When wurtzite SiGe [P63mc] (+1.2% biaxial strain in the (0001) plane) is calculated with Tersoff (force field), the lowest zone-center optical phonon frequency (negative if imaginary) is 123.1 cm-1. When orthorhombic Re2MoO9 [Cmmm] is calculated with DFT-PBE, the formation energy per atom is -1.77 eV atom⁻¹. We ran DFT-PBE on tetragonal BaAg2Se2 [I4/mmm] (+2% biaxial strain in (001), no Poisson relaxation) and found that its average distance from each atom to its closest neighbor is 2.955 Å, its shortest Se–neighbor distance in the first coordination shell is 2.813 Å and its longest Se–neighbour distance in the first coordination sphere is 2.813 Å. We ran DFT-PBEsol on monoclinic Na2CoGaO4 [C2/m] (uniaxially strained by +2.4% along [010]) (remark: without LO-TO splitting) and found that its highest Γ-point phonon frequency is 557 cm-1. We ran MACE-MPA-0 (machine-learned potential) on orthorhombic BiTaO4 [Cmmm] and found that its mean atomic volume is 14.6 Å³ per atom. Experiment gives BiTaO4 (Pnna) a volume of 13.72 Å³/atom (diffraction). We ran optB88-vdW on rhombohedral ZrNbC2 [R-3m] (uniaxially strained by +0.75% along [0001]) and found that its DOS at the Fermi level is 0.342 states/eV per atom and its Fermi-surface average of vF is 6.576 10⁵ m/s. We ran r2SCAN+D3(BJ) on trigonal Al3As2Sb [P3m1] (biaxial ε∥ = -1%, (0001) plane) and found that its mean atomic volume is 24.3 Å³ per atom. When a two-dimensional structure of TeI (under an in-plane biaxial strain of +1.5%) is calculated with HSE06@PBE, the CBM depth below vacuum is 4.36 eV. When tetragonal TiVO4 [I-4m2] (+3.6% biaxial strain in (001), no Poisson relaxation) is calculated with DFT-r2SCAN, the density of states within about 0.2 eV of the Fermi energy is 0.602 states/eV per atom, the spin polarisation near the Fermi level is 100 % and the largest atomic spin magnetic moment is 0.892 Bohr magnetons. When MgCu2-type ZrV2 is calculated with DFT (LDA), the formation energy per atom is 0.04 eV atom⁻¹. When rhombohedral ZnGeN2 [R3m] is calculated with PBE+D3(BJ), the bulk modulus B is 156 GPa. We ran DFT-PBE on monoclinic ZrTaNb5N7 [Cm] and found that its density of states within about 0.4 eV of the Fermi energy is 0.370 states/eV per atom. We ran revPBE on wurtzite NiO (fixed ZnO cell) and found that its density of states within about 0.2 eV of the Fermi energy is 0.846 states/eV per atom, its Fermi-surface average of vF is 1.983 10⁵ m/s, its spin polarisation near the Fermi level is -83.85 % and its largest atomic spin magnetic moment is 1.549 Bohr magnetons. As measured, unstrained NiO (rhombohedrally distorted rocksalt, antiferromagnetic, Fm-3m) has an ordered moment of 1.9 μB (for Ni, 7.7 K, neutron powder diffraction). We ran PET-OMAD-S+D3(BJ) (machine-learned potential) on CdZnSe2 [P3m1] and found that its mean atomic volume is 24.4 Å³ per atom. When a two-dimensional structure of PbS is calculated with PET-OMat-S (machine-learned potential), the lowest zone-center optical phonon frequency (negative if imaginary) is 22.23 cm-1. When Sr2HfRuO6 [I4/m] (+2% biaxial strain in the (001) plane) is calculated with DFT-PBEsol, the density of states within about 0.2 eV of the Fermi energy is 0.273 states/eV per atom, the spin polarisation near the Fermi level is -91.46 %, the largest atomic spin magnetic moment is 1.388 Bohr magnetons, the energy relative to the unstrained structure is 10.30 meV atom⁻¹ and the mean in-plane stress σ∥ (positive = tensile) is 6.527 GPa.